formula & measured & method & V/N [Å³ per atom] \\
\hline
pyrite-type germania & GeO2 (P42/mnm): volume = 9.23 Å³/atom (diffraction) & SOGGA & 8.7 \\